C16H14IN3O2 (P1): calculated and measured properties

Volume: calculated: r²SCAN+D3(BJ) 10.36 Å³/atom; r²SCAN+rVV10 10.22 Å³/atom | expt.: 10.90 Å³/atom (293 K, diffraction)